Calculated properties

When tetragonal Y12Pd2Cd3 (space group I4/mmm) is calculated with r2SCAN, the atomic volume is 28.3 Å3/atom.

When orthorhombic Cr2O3F (space group Pmc2_1) is calculated with PBE+U, the atomic volume is 11.2 Å3/atom.

When orthorhombic Pt2CuAl (space group Cmmm) is calculated with r2SCAN, the atomic volume is 13.8 Å3/atom.

We ran r2SCAN on KBaPdAs (space group Pnma) and found that its atomic volume is 28.2 Å3/atom.

When cubic Ca2TiSiO6 (space group Fm-3m) is calculated with r2SCAN, the atomic volume is 10.2 Å3/atom. In the lab, it shows a volume of 10.17 Å³/atom (diffraction).

When tetragonal PrHg4Cd2 (space group I4/mmm) is calculated with r2SCAN, the atomic volume is 23.6 Å3/atom.

We ran PBE on monoclinic MgH2P2O5 (space group C2) and found that its atomic volume is 25.0 Å3/atom.

We ran r2SCAN+U on cubic Tl2MnF6 (space group Fm-3m) and found that its atomic volume is 17.0 Å3/atom.

When triclinic SiI2ClF5 (space group P1) is calculated with r2SCAN+D4, the atomic volume is 22.7 Å3/atom.

When LiMnO2 (space group Cm) is calculated with r2SCAN+U+rVV10, the atomic volume is 9.3 Å3/atom. As measured, LiMnO2 (Pmmn) has a volume of 9.23 Å³/atom (diffraction).

When trigonal Au4In3Pb3 (space group P3m1) is calculated with r2SCAN, the atomic volume is 25.2 Å3/atom.

We ran PBE on ScNiGa (space group Pnma) and found that its atomic volume is 15.9 Å3/atom.

We ran r2SCAN on hexagonal TaP (space group P-6m2) and found that its atomic volume is 15.8 Å3/atom.

We ran r2SCAN on 1T'-TaTe2 (space group C2/m) and found that its atomic volume is 28.5 Å3/atom. In the lab, it shows a volume of 26.32 Å³/atom (diffraction).

When NaYHg2S4 (space group C2/m) is calculated with r2SCAN, the atomic volume is 24.8 Å3/atom.

We ran r2SCAN on RbCuO (space group I4/mmm) and found that its atomic volume is 21.8 Å3/atom. Experiment gives it a volume of 22.04 Å³/atom (diffraction).